Calculated properties

Formula & Space group & System & Method & Remark & Result & observed \\
\hline
L21 MnCo2Al & - & +1.6% biaxial strain in the (001) plane & HSE12s & - & density of states within about 0.2 eV of the Fermi energy 0.254 states/eV per atom; spin polarization around the Fermi energy -6.19 %; max. atomic spin moment ms 4.292 μ_B & - \\
PtAu2Zn & P4mm & - & r2SCAN-L & doubtful: it includes the strain energy of another functional's geometry & E_form -0.21 eV atom⁻¹ & - \\
Na2Te5 & C2/m & - & TPSS & doubtful: the gap is so narrow that the bands may be crossed or inverted & theoretical Eg (direct) 0.242 eV & - \\
NbAu & Cmme & - & PET-OMAD-S (machine-learned potential) & - & cell volume per atom 17.2 Å3/atom & - \\
AgBiSeF2 & Cmcm & - & PBEsol & - & E_form -1.26 eV atom⁻¹ & - \\
Ca2BiSbO6 & C2/m & - & r²SCAN & without LO-TO splitting & ω_max(Γ) 685 cm^-1 & - \\
Zr2VWCo2Si4 & C222 & - & mBEEF & doubtful: it includes the strain energy of another functional's geometry & E_form -0.44 eV atom⁻¹ & - \\
CdIn2SiN4 & I-42m & at 10 GPa & PBEsol & - & lowest ω_opt(Γ) (< 0 if imaginary) 114.8 cm^-1 & - \\
Cu2HgSiS4 & I-42m & - & LDA & without LO-TO splitting & ω_max(Γ) 511 cm^-1 & - \\
ZnCdGa4O8 & C2/m & - & GFN1-xTB (tight binding) & - & cell volume per atom 11.5 Å3/atom & - \\
Mg2Zn3Se3Te2 & R3m & - & r²SCAN & - & electron effective mass m* 0.16 m0 & - \\
Na2SrOsO6 & Fm-3m & - & PBEsol & doubtful & mh* (harmonic average over directions) 2.845 m0 & - \\
LaBiAl2O6 & R3 & +3% biaxial strain in the (0001) plane & PBEsol & - & static dielectric constant 57.4 & - \\
Y2OS2 & Cmc21 & - & LDA & doubtful: it includes the strain energy of another functional's geometry & E_form -2.98 eV atom⁻¹ & - \\
Y2PdGa & Amm2 & - & PBEsol & - & cell volume per atom 22.3 Å3/atom & - \\
B19 TiAu & - & -3% biaxial strain in the (100) plane, other dimensions held & HSE06 & - & density of states within about 0.2 eV of the Fermi energy 0.499 states/eV per atom; spin polarization around the Fermi energy -11.09 %; max. atomic spin moment ms 1.076 μ_B; strain energy per atom 36.72 meV per atom; average in-plane stress (tensile positive) -12.59 GPa & unstrained TiAu (orthorhombic Pmma): ordered moment = 0.15 μB (for Ti, neutron diffraction) \\
Fe4HfSi3 & P4/mmm & - & HISS & doubtful & theoretical bandgap energy 1.04 eV & - \\
HfTiSn2C4 & P3m1 & -2% biaxial strain in the (11-20) plane & PET-OMAD-S (machine-learned potential) & - & cell volume per atom 14.8 Å3/atom & - \\
ScInAl2N4 & R-3m & -3.6% biaxial strain in the (0001) plane, other dimensions held & r²SCAN & - & theoretical bandgap energy 1.65 eV & - \\
NbW5Ta2 & I4/mmm & - & PBEsol & - & lowest ω_opt(Γ) (< 0 if imaginary) 141.1 cm^-1; phonon-induced electrical resistivity parallel to the basal plane at 300 K 3.756 uOhm cm; phonon-limited resistivity along the c axis at 300 K 3.724 uOhm cm; electron-phonon interaction constant lambda 0.197; mean free path le of conduction electrons at 300 K 23.14 nm & - \\
platinum & I4/mmm & - & HSE06 & - & cell volume per atom 15.3 Å3/atom & Pt (Fm-3m): volume = 15.09 Å³/atom (diffraction) \\
CsRb2TlCl6 & R3 & - & PET-OMat-S (machine-learned potential) & without LO-TO splitting & ω_max(Γ) 226 cm^-1 & - \\
MgAg2SnTe4 & I-4 & +2.4% uniaxial strain along [100], other dimensions held & HSE06 & - & theoretical Eg (direct) 1.081 eV; strain energy per atom 2.869 meV per atom; axial stress under uniaxial loading (tensile positive) 1.127 GPa & - \\
MgInIBrCl & Pmmm & - & HSE06 & - & cell volume per atom 30.8 Å3/atom & - \\
BaLaBS4 & C2/m & - & PBEsol & - & bulk modulus B0 47 GPa & - \\
SrTiPt2Sn & I-4m2 & - & r²SCAN & - & cell volume per atom 21.6 Å3/atom & - \\
BeZn4SSe4 & R3m & - & r²SCAN & - & mh* (harmonic average over directions) 0.341 m0 & - \\
BaSrAl4O8 & P1 & - & r²SCAN & - & electron effective mass m* 0.44 m0 & - \\
monoclinic AgCNS & - & - & r²SCAN & doubtful: it relaxed to a cell whose proportions differ from the given one's by over 8% & cell volume per atom 17.9 Å3/atom & volume = 17.71 Å³/atom (diffraction) \\
IrTeCl & P3m1 & - & r2SCAN+D3(BJ) & - & unit cell dimension a 3.740 Å; c 5.887 Å; mass density 8.271 g/cc; mean NN distance 2.569 Å & - \\
Ni5Cu & P4/mmm & on the lattice of Ni5Ag & PBEsol & - & magnetization M 0.49 μB/atom & - \\
BeZnS2 & Cm & - & r²SCAN & - & mean bond length at the S site for 4-fold coordination 2.224 Å & - \\